Simulation summary

A sheet of platinum disulphide (P$\bar{3}$m1) (2-layer) was studied in DFT-HSE06, where its computed band gap equals 1.4 eV. In experiments on PtS2 (1T layered, P-3m1), the band gap is 1.03 eV (few layers, film, 3.8 nm, 77 K, STS).
ordered Ga$_{0.5}$Al$_{0.5}$N(11$\bar{2}$0) (P3m1) (7.9 Å thick) was studied in DFT-PBE, where its computed band gap equals 2.0 eV.
MoTiBa$_3$O$_8$ (R3m) was studied in DFT-HSE06, where its computed band gap equals 4.2 eV.
Within optB88-vdW, Pt$_3$SrBa$_2$Sb$_3$(10$\bar{1}$0) (R32) (9.1 Å thick) is found to have a computed band gap of 0.0 eV.
A sheet of tungsten(IV) sulfide (P6$_3$/mmc) (3-layer) was studied in PBE+D3(BJ), where its computed band gap equals 1.1 eV. Experiment gives WS2 (P63/mmc) an optical gap of 2.11 eV (monolayer, A exciton energy, spectroscopic ellipsometry).
Within PBE0@PBE, ordered AlP$_{0.5}$Sb$_{0.5}$(11$\bar{2}$0) (R3m) (16.6 Å thick) is found to have a computed band gap of 1.7 eV.
Within PBE0@PBE, barium dichloride(10$\bar{1}$0) (P$\bar{6}$2m) (6.9 Å thick) is found to have a computed band gap of 7.5 eV.
Within DFT-HSE06, InCu$_2$AlO$_4$(11$\bar{2}$0) (P$\bar{3}$m1) (7.8 Å thick) is found to have a computed band gap of 1.5 eV.
Within DFT-PBEsol, the (100) surface of Ta5NbC6 (C2/m) (4.7 Å film) is found to have a computed band gap of 0.0 eV.
monoclinic hafnium(IV) oxide(001) (5.2 Å thick) was studied in DFT-PBEsol, where its computed band gap equals 4.3 eV. Experimentally, bulk HfO2 (monoclinic, P21/c) has a band gap of 6.0 eV (approximate).
The (11-20) surface of In2Ga3As4Sb (R3m) (8.4 Å film) was studied in DFT-PBEsol, where its computed band gap equals 0.9 eV.
ordered ZnSe$_{0.25}$S$_{0.75}$ (P$\bar{4}$3m) was studied in PBE+rVV10L+U, where its computed band gap equals 2.3 eV.
Within PBE+D3(BJ), AlGaAsSb (Pmm2) is found to have a computed band gap of 0.2 eV.
Within vdW-DF-cx, the (001) surface of InGaBi2 (P-4m2) (14.3 Å film) is found to have a computed band gap of 0.0 eV.
Ir$_2$FeMnLaAs$_{12}$ (P$\bar{1}$) was studied in DFT-HSE06, where its computed band gap equals 0.8 eV.
In2PN (P-4m2) was studied in DFT-r2SCAN, where its computed band gap equals 0.0 eV.
The (11-20) surface of Cd3SeTe2 (P3m1) (9.2 Å film) was studied in revPBE+D3, where its computed band gap equals 1.4 eV.
VScGe$_4$(110) (F222) (6.6 Å thick) was studied in DFT (LDA), where its computed band gap equals 0.0 eV.
The (100) surface of MnP-type PdSi (Pnma) (8.4 Å film) was studied in PW91, where its computed band gap equals 0.0 eV. Experiment gives bulk PdSi (B31, Pnma) a band gap of 0 eV (a metal, no gap).
B1 zinc monoxide(001) (12.8 Å thick) was studied in DFT-PBEsol, where its computed band gap equals 0.8 eV. Experimentally, bulk ZnO (hexagonal) has a band gap of 3.3 eV (298 K, direct, approximate).
Within DFT-HSE06, tetragonal strontium titanium trioxide(100) (I4/mcm) (11.0 Å thick) is found to have a computed band gap of 4.1 eV. As measured, bulk SrTiO3 (perovskite, I4/mcm) has a band gap of 3.26 eV (single crystal, 3 K, optical absorption).
A sheet of Mo$_2$WS$_6$ was studied in DFT-HSE06, where its computed band gap equals 2.2 eV.
Within HSE06@PBE, the (11-20) surface of InGaN2 (P3m1) (10.0 Å film) is found to have a computed band gap of 1.7 eV. In experiments on In0.5Ga0.5N (alloy, wurtzite, P63mc), the band gap is 1.75 eV (film, 295 K, optical absorption).
Within DFT-r2SCAN, the (110) surface of AlN (F-43m) (4.7 Å film) is found to have a computed band gap of 2.1 eV. Measurements on bulk AlN (zincblende, F-43m) find a band gap of 5.34 eV.
MoW$_3$STe$_7$ (Pm) was studied in DFT-PBEsol, where its computed band gap equals 0.0 eV.
Within DFT-HSE06, PbSnCs$_4$Cl$_{12}$ (P4/mmm) is found to have a computed band gap of 2.8 eV.
Within DFT-PBEsol, Mg2SeTe (Pmn21) is found to have a computed band gap of 1.9 eV.
A sheet of ordered W$_{0.5}$Mo$_{0.5}$S$_2$ (Cm) (layer count 1) was studied in DFT (LDA), where its computed band gap equals 1.9 eV. In the lab, W0.5Mo0.5S2 (alloy, P63/mmc) shows an optical gap of 1.87 eV (1 layer, reflectance contrast at room temperature).
Within PW91, ordered AlAs$_{0.5}$Sb$_{0.5}$ (P3m1) is found to have a computed band gap of 0.3 eV.
Within DFT-PBE, ditantalum pentoxide (Cmmm) is found to have a computed band gap of 2.2 eV. Experiment gives Ta2O5 (phase not stated) a band gap of 3.9 eV.
Within DFT-r2SCAN, In$_4$AgNi$_6$Pd (Pmm2) is found to have a computed band gap of 0.0 eV.
α-plumbous fluoride(001) (11.5 Å thick) was studied in DFT-r2SCAN, where its computed band gap equals 4.9 eV. As measured, bulk PbF2 (cubic, Fm-3m) has a band gap of 5.0 eV.